Calculated properties

Ba3Sc4O9 (R-3m) by DFT-r2SCAN => bulk modulus B 131 GPa
Cs3Ag3C16Cl6 (Pm) by r2SCAN+rVV10 => bulk modulus B 62 GPa
TlGaTe2 (I4/mcm) by DFT-r2SCAN => bulk modulus B 25 GPa
FeCo2Be (No. 225) by DFT-r2SCAN => bulk modulus B 197 GPa
NiBe7C2 (No. 139), spin-restricted by DFT-r2SCAN => bulk modulus B 179 GPa
Er2Yb3Mg4 (No. 107) by DFT-PBE => bulk modulus B 31 GPa
ScNiIn2 (No. 63), spin-restricted by DFT-r2SCAN => bulk modulus B 98 GPa
Ta2V3B4 (P-6m2) by DFT-r2SCAN => bulk modulus B 279 GPa
Pt6Al2Si (No. 189) by DFT-r2SCAN => bulk modulus B 218 GPa
digadolinium carbide (No. 227) by DFT-r2SCAN => bulk modulus B 58 GPa
BaThAs2 (No. 227) by r2SCAN+rVV10 => bulk modulus B 64 GPa
W2Fe3Si (No. 194) by DFT-r2SCAN => bulk modulus B 238 GPa
BaCe2EuO6 (No. 26) by DFT-r2SCAN => bulk modulus B 122 GPa
NbPtGe (No. 62) by DFT-PBE => bulk modulus B 192 GPa
RuB2 (Pmmn) by DFT-r2SCAN => bulk modulus B 298 GPa [lab value: bulk modulus = 281 GPa (X-ray diffraction under pressure)]
Li2AuBi (F-43m) by DFT-r2SCAN => bulk modulus B 53 GPa
Lu3PdPt2Sn3 (No. 189) by DFT-r2SCAN => bulk modulus B 118 GPa
SrBCF (Cmce) by DFT-r2SCAN => bulk modulus B 115 GPa
TlC3F (P-3m1) by r2SCAN+rVV10 => bulk modulus B 65 GPa
Tm3Pt4Ge4 (No. 71) by DFT-PBE => bulk modulus B 135 GPa
MgPt3 (No. 221) by DFT-r2SCAN => bulk modulus B 205 GPa
NaCaSb (No. 194) by r2SCAN+rVV10 => bulk modulus B 35 GPa
CoNiBe4 (No. 123) by DFT-r2SCAN => bulk modulus B 173 GPa
cubic double perovskite Sr2CoSbO6, spin-restricted by DFT-PBE => bulk modulus B 142 GPa
Tc6N (No. 162) by DFT-r2SCAN => bulk modulus B 329 GPa
ScFe2B2 (No. 139), spin-restricted by DFT-r2SCAN => bulk modulus B 193 GPa
Fe2NiSi (F-43m) by DFT-r2SCAN => bulk modulus B 211 GPa
hexagonal Pd2As, spin-restricted by r2SCAN+rVV10 => bulk modulus B 162 GPa
Mo2NiB2H (No. 127) by DFT-r2SCAN => bulk modulus B 305 GPa
Th3Ir2AuAl3 (No. 189), spin-restricted by DFT-r2SCAN => bulk modulus B 130 GPa
Na2LiBe3As3 (No. 160) by r2SCAN+rVV10 => bulk modulus B 49 GPa
Hf2Ni (No. 62) by DFT-r2SCAN => bulk modulus B 137 GPa